Simulation summary

[PBEsol] GaAlAs2 (Pmn21): computed band-gap energy = 1.13 eV
[r2SCAN] GaScN2 (P2/m): computed band-gap energy = 1.71 eV
[HSE06@PBE] ε-indium(II) selenide (P-6m2): computed band-gap energy = 0.93 eV; vs experimental value: band gap 1.31 eV (4 K, near-band-edge photoluminescence peak)
[HSE06@PBE] dirubidium sulfide, (111)-oriented slab, ≈9 Å thick, Rb → Cs substitution at the outermost Rb sites: computed band-gap energy = 2.35 eV
[vdW-DF] diruthenium phosphide (111) (Fm-3m), film 15.8 angstroms in thickness: computed band-gap energy = 0.00 eV
[r2SCAN] MoTi3Hf2N6 (Cm): computed band-gap energy = 0.00 eV
[r2SCAN] B2 caesium iodide (110), film 6.4 angstroms in thickness: computed band-gap energy = 4.25 eV; vs experimental value: bulk CsI (Pm-3m): band gap 6.4 eV (host lattice of activated phosphor)
[PBE] SnZnMgGeN4 (P1): computed band-gap energy = 1.19 eV
[HSE06+D3(BJ)] LaSO (Cmce), (110) surface, 10.7 Å film: computed band-gap energy = 2.81 eV; vs experimental value: LaSO (Cmce): optical gap 2.56 eV (the onset of absorption within the sulphur pairs, at an unstated temperature, by diffuse reflectance, on a powder)
[HSE06] Rb3Cs3Cl3IBr2 (100) (Cmm2), film 8.7 angstroms in thickness: computed band-gap energy = 4.67 eV
[r2SCAN] Ti2CaSrO6 (100) (I-42m), film 8.2 angstroms in thickness: computed band-gap energy = 2.85 eV
[HSE06] Pb4SnSe4Te (R3m): computed band-gap energy = 0.56 eV; vs experimental value: Pb4SnSe4Te (alloy, Fm-3m): band gap 0.14 eV (300 K, handbook value)
[SCAN] zirconium titanate (Pmmm): computed band-gap energy = 2.28 eV; vs experimental value: ZrTiO4 (alloy, Pbcn): band gap 3.65 eV (diffuse reflectance at room temperature)
[PBE] FeTaO4 (C2/m): computed band-gap energy = 0.42 eV
[PBE0] GaAlLu2O6 (R3): computed band-gap energy = 6.53 eV
[optB88-vdW] In3Se2S (Cm), sheet, 1 layer: computed band-gap energy = 1.68 eV
[optB88-vdW] orthorhombic barium diiodide (010) (Pnma), film 8.2 angstroms in thickness: computed band-gap energy = 3.51 eV
[r2SCAN+D3(BJ)-ATM] monoclinic copper germanium sulphide (010) (Cc), film 11.3 angstroms in thickness: computed band-gap energy = 0.74 eV; vs experimental value: bulk Cu2GeS3 (Cc): band gap 1.59 eV (exciton photoluminescence)
[LDA] rhombohedral sodium metaniobate (11-20) (R3c), film 10.8 angstroms in thickness: computed band-gap energy = 2.60 eV; vs experimental value: bulk NaNbO3 (Pbcm): band gap 3.4 eV (approximate typical value)
[LDA] Ti4NbRu5 (P4/m): computed band-gap energy = 0.00 eV
[PBE+D3(BJ)] InGa2B2P5 (I-4m2), (100) surface, 7.2 Å film: computed band-gap energy = 0.00 eV
[r2SCAN] GaIn2B3N3P3 (P31m): computed band-gap energy = 0.31 eV
[PBE+D3] SrMgCuSb2 (P3m1), (11-20) surface, 8.9 Å film: computed band-gap energy = 0.00 eV
[PBEsol] Al2PAs (11-20) (R3m), film 17.7 angstroms in thickness: computed band-gap energy = 0.90 eV